Calculated properties

Crystal; Space group; Case; Theory; Remark; Volume [Å^3/atom]; measured
trigonal HgTe (mercury(II) telluride); P3221, No. 154; -; LDA+U+SOC; -; 28; HgTe (F-43m): volume = 34.01 Å³/atom (diffraction)
rhombohedral ordered Ge0.5Si2.5N4; R-3m, No. 166; -; DFT-PBEsol; -; 9; -
tetragonal ordered Cd0.2Zn0.8Se; I-4m2, No. 119; -2% biaxial strain in the (100) plane; Stillinger-Weber (force field); -; 23; -
NiCuAl; P3m1; -; DFT-PBEsol; -; 12; -
rhombohedral scandium gallium aluminum oxide (ScGa2AlO6); R3, No. 146; R3 order with 50% unlike pairs; DFT-PBE; -; 10; -
rhombohedral TiSiC2; R3m, No. 160; -; PET-MAD-S 1.6 (machine-learned potential); -; 12; -
monoclinic Mn-Fe-Ni compound Mn2Fe3Ni5; P2/m, No. 10; -1.5% biaxial strain in the (001) plane; MACE-MPA-0 (machine-learned potential); -; 11; -
MnFePtCo; P4mm; -; DFT-PBEsol; doubtful; 12; -
monoclinic MnNaSi2O6; C2/c, No. 15; -; PBE+U; -; 11; volume = 10.60 Å³/atom (diffraction)
hexagonal strontium chromium molybdenum oxide (Sr3Cr2MoO9); P63/mmc, No. 194; -; PBE+U; -; 13; -
tetragonal lanthanum lutetium gallium oxide (LaLuGa2O6); I-42m, No. 121; -; DFT-PBEsol; -; 11; -
Cu3Au-type PtNi3; -; -; DFT (LDA); -; 11; -
monoclinic hafnium platinum selenide (HfPtSe4); P2/m, No. 10; +3% biaxial strain in the (100) plane; PBE+D3(BJ); -; 23; -
orthorhombic platinum nickel germanide (PtNiGe2); Pmn21, No. 31; -; DFT-PBEsol; -; 15; -
hexagonal zirconium lead oxide (Zr2PbO3); P-6m2, No. 187; -; PW91; -; 16; -
Cs2SnPbI6; P4/m; -; DFT-PBE; -; 50; -